1. wurtzite CdS (space group P63mc), (11-20) surface, 10.5 Å film: LDA ionisation energy 6.27 eV [expt.: CdS (P63mc): ionisation energy = 7.21 eV]
2. TiO2, (100) film, about 12 Å thick: PBE ionisation energy 6.03 eV
3. SSeZr (space group P-3m1), free-standing 2D crystal, 1 monolayer: revPBE ionisation energy 6.40 eV
4. rhombohedral tungsten(IV) sulfide, free-standing 2D crystal, N = 2 layers: rev-vdW-DF2 (remark: doubtful) ionisation energy 5.41 eV [expt.: WS2 (R3m): ionisation energy = 5.74 eV (film, 1 layer)]
5. lead monoselenide (space group Cmcm), free-standing 2D crystal, 1 monolayer: LDA ionisation energy 4.77 eV
6. BrI7Pb2Sn2, free-standing 2D crystal: HSEsol (remark: doubtful) ionisation energy 6.74 eV
7. cubic gallium monophosphide, (110)-oriented surface, 3.8 Å slab: HSE06@PBE ionisation energy 6.03 eV [expt.: ionisation energy = 5.98 eV (single crystal, (110) face, 1x1 surface)]
8. Ge4SSe3, sheet: PBEsol ionisation energy 4.31 eV
9. BCsSe3 (space group P2_1/c), (001)-oriented surface, 8.9 Å slab: PBE0@PBE ionisation energy 5.59 eV
10. PbSe2Sn (space group R-3m), (11-20)-oriented surface, 8.7 Å slab: HSE03 ionisation energy 4.82 eV
11. w-boron nitride (space group P6_3mc), (10-10)-oriented surface, 11.0 Å slab: revPBE ionisation energy 6.27 eV
12. beta-Si3N4 (space group P63/m), (0001) surface, 7.3 Å film: LDA ionisation energy 6.07 eV
13. beryllium monoxide (space group P4_2/mnm), (001)-oriented surface, 4.0 Å slab: RPBE+D3 ionisation energy 6.21 eV
14. AlN3Sc2 (space group Immm), (001)-oriented surface, 18.3 Å slab: PBEsol ionisation energy 3.39 eV
15. MgZnO2 (space group R-3m), (11-20) surface, 8.9 Å film: TPSS ionisation energy 4.66 eV
16. AsClGa2 (space group Pmn2_1), (100)-oriented surface, 6.0 Å slab: PBEsol ionisation energy 5.41 eV
17. GaSTeTl (space group R3m), free-standing 2D crystal, 1 monolayer: r2SCAN+SOC (remark: doubtful) ionisation energy 4.48 eV
18. ordered Ge0.5Si0.5O2 (space group I4_1md), (110)-oriented surface, 4.3 Å slab: HSE06@PBE ionisation energy 10.05 eV
19. barium metagermanate (space group P2_12_12_1), (001)-oriented surface, 6.4 Å slab: LAK ionisation energy 5.51 eV
20. gallium monoarsenide (space group R-3m), (0001)-oriented surface, 6.7 Å slab: r2SCAN ionisation energy 4.74 eV [expt.: GaAs (F-43m): ionisation energy = 5.56 eV]
21. S7SeSn3Ti, neutral Se-on-S antisite (SeS) (site 3 of 5) in a sheet, 36-atom supercell: PBE ionisation energy 6.41 eV
22. ordered Hf0.25Zr0.75O2 (space group Immm), (001)-oriented surface, 10.4 Å slab: AM05 ionisation energy 6.79 eV
23. GeSb2SeTe3 (space group R3m), free-standing 2D crystal, 1 monolayer: HSE06 (remark: doubtful) ionisation energy 4.67 eV
24. A-type Y2O3 (space group P-3m1), (11-20) surface, 3.6 Å film: HSE06@PBE ionisation energy 5.75 eV
25. SSeSn (space group P3m1), free-standing 2D crystal, 1 monolayer: PBE+D3(BJ) (remark: doubtful) ionisation energy 5.97 eV
26. MoSSe (space group Imm2), free-standing 2D crystal, N = 2 layers: PBE+D3(BJ) ionisation energy 5.18 eV
27. rh-diindium trioxide, (0001)-oriented surface, 9.7 Å slab: PBEsol ionisation energy 6.58 eV [expt.: In2O3 (Ia-3): ionisation energy = 8.15 eV]
28. orthorhombic lanthanum orthotantalate, (010)-oriented surface, 14.7 Å slab: PBEsol ionisation energy 6.31 eV
29. ordered In0.5Al0.5P (space group R3m), (11-20)-oriented surface, 9.9 Å slab: revPBE+D3(BJ) ionisation energy 5.33 eV
30. ordered Si0.5Sn0.5 (space group R-3m), (0001)-oriented surface, 13.7 Å slab, dangling bonds saturated with H: LDA ionisation energy 4.67 eV
31. SnPtSe4, sheet: PBE ionisation energy 5.39 eV
32. Sc2F3Br3, Te substituting for Br in a sheet, 1 in 12: PBE (remark: doubtful) ionisation energy 5.36 eV